r2SCAN run on CsLi₂P [R-3m] finished: hole effective mass (harmonic mean over directions) = 0.511 m_e
MACE-MPA-0 (machine-learned potential) run on Li₂Ag₂TiSe₄ [C222] (remark: without LO-TO splitting) finished: ω_max(Γ) = 307 cm^-1
HSE06 run on KZn₂BO₃Cl₂ [R32], +1.5% (0001) biaxial strain finished: lowest ω_opt(Γ) (< 0 if imaginary) = 48.18 cm^-1
HSE06 run on Nb₃In [P4/mmm] finished: calculated band gap Eg = 0.00 eV [experimental value: Nb3In (Pm-3n): band gap 0 eV (a metal, no gap)]
r2SCAN run on PbHg4S3Se2 [C2/m] finished: ΔHf = -0.22 eV per atom
PBEsol run on CaZnOTe [P6₃mc] finished: incompressibility = 55 GPa
optB88-vdW run on Na4SrP2 [R-3m] finished: hole effective mass (harmonic mean over directions) = 0.681 m_e
PBEsol run on Mg₃Au₂In [P4/mmm] finished: mean atomic volume = 19.0 Å³ per atom